Calculated properties

With HSE06@PBE, we obtain for orthorhombic SiP$_2$ (Pbam, #55) (+1.5% shear deformation between [010] and [001]) a calculated minimum direct band gap of 1.852 eV. In the lab, unstrained SiP2 (Pbam) shows an optical gap of 1.89 eV (300 K, optical absorption).
Calculations on cubic intermetallic YHfFe$_4$ (F$\bar{4}$3m, #216) (in the ScHfFe$_4$ lattice) with GGA-PBEsol yield an average nearest-neighbor distance of 2.556 Å and an average distance from the Y site to its 16 nearest neighbors of 2.875 Å.
Calculations on B11 TiAg (P4/nmm, #129) ((110) plane strained biaxially by -0.8%) with r²SCAN yield an out-of-plane strain ε$_⊥$ for the (110) orientation of 1.012 %.
With GGA-PBEsol, we obtain for trigonal intermetallic Ni$_4$Au$_3$Ag$_2$Sn$_3$ (P$\bar{3}$m1, #164) (in the Pd$_4$Au$_3$Ag$_2$Sn$_3$ lattice) an average nearest-neighbor distance of 2.681 Å and a mean first-shell distance ⟨R⟩ for the Ni site of 2.882 Å.
With MACE-MPA-0 (machine-learned potential), we obtain for KCa4AsO3 (P-6m2) (-3% biaxial strain in the (10-10) plane) an energy difference ΔE with respect to the unstrained lattice of 7.886 meV per atom and an average in-plane normal stress (+ tensile, − compressive) of -1.857 GPa.
With RPBE, we obtain for hexagonal TeP$_2$ (P6$_3$/mmc, #194) an average volume per atom of 27 Å^3/atom.
Calculations on trigonal Pt$_3$S$_4$Se$_2$ (P$\bar{3}$m1, #164) with GGA-PBE (remark: doubtful) yield an average DOS within approximately ±0.2 eV of the Fermi level of 0.144 states/eV per atom.
With r²SCAN, we obtain for rhombohedral potassium copper arsenide K$_3$Cu$_3$As$_2$ (R$\bar{3}$m, #166) ((0001) plane strained biaxially by +1.5%) an energy difference ΔE with respect to the unstrained lattice of 1.285 meV per atom and an average in-plane normal stress (+ tensile, − compressive) of 0.634 GPa.